First-principles data

r2SCAN gives Al5N3P2 [No. 166] (remark: without LO-TO splitting) a top optical phonon of 709 cm-1.
PBEsol gives dinickel germanide [No. 194] (remark: without LO-TO splitting) a top optical phonon of 299 cm-1.
r2SCAN predicts that Li3MoO3F3 [R3] (remark: without LO-TO splitting) has a top optical phonon of 938 cm-1.
PBEsol predicts that Al4NP3 [Amm2] (remark: without LO-TO splitting) has a top optical phonon of 556 cm-1.
PBEsol predicts that InAl2PAs2 [P3m1] (-1% uniaxial strain along [0001]) (remark: without LO-TO splitting) has a top optical phonon of 419 cm-1.
HSE06 predicts that LuMo5 [P4/mmm] (+0.5% uniaxial strain along [100]) (remark: without LO-TO splitting) has a top optical phonon of 278 cm-1.
r2SCAN gives Au2HgSiS3Te [Cm] (+1.5% biaxial strain in the (001) plane) (remark: without LO-TO splitting) a top optical phonon of 506 cm-1.
PET-OMAD-S (machine-learned potential) gives AgPdZr4 [No. 97] (remark: without LO-TO splitting) a top optical phonon of 257 cm-1.
r2SCAN predicts that GaCo2Fe [No. 225] (+1.5% strain applied along the [111] axis) (remark: without LO-TO splitting) has a top optical phonon of 269 cm-1.
r2SCAN predicts that GaCuBa [No. 129] (remark: doubtful: it relaxed to a cell whose proportions differ from the given one's by over 8%; without LO-TO splitting) has a top optical phonon of 208 cm-1.
PET-OMat-S (machine-learned potential) predicts that Cu3Au-type Ni3Pt (+1% equibiaxial strain in (001)) (remark: without LO-TO splitting) has a top optical phonon of 252 cm-1.
r2SCAN gives MgCa3O [No. 221] (remark: without LO-TO splitting) a top optical phonon of 262 cm-1.
PBEsol predicts that AlCuPt2 [No. 65] (remark: without LO-TO splitting) has a top optical phonon of 280 cm-1.
r²SCAN+D3(BJ) gives carbon dioxide phase I (remark: without LO-TO splitting) a top optical phonon of 2395 cm-1. In experiments on CO2 (alpha-CO2 (cubic), Pa-3), the highest zone-centre phonon is 2344 cm⁻¹ (film, 65 K, infrared transmission spectroscopy).
HSE06 predicts that WVNbTi [No. 216] (+1.5% equibiaxial strain in (001)) (remark: without LO-TO splitting) has a top optical phonon of 230 cm-1.
PET-MAD-S 1.6 (machine-learned potential) predicts that Cd2Ge2BiAs3 [C2] (remark: without LO-TO splitting) has a top optical phonon of 250 cm-1.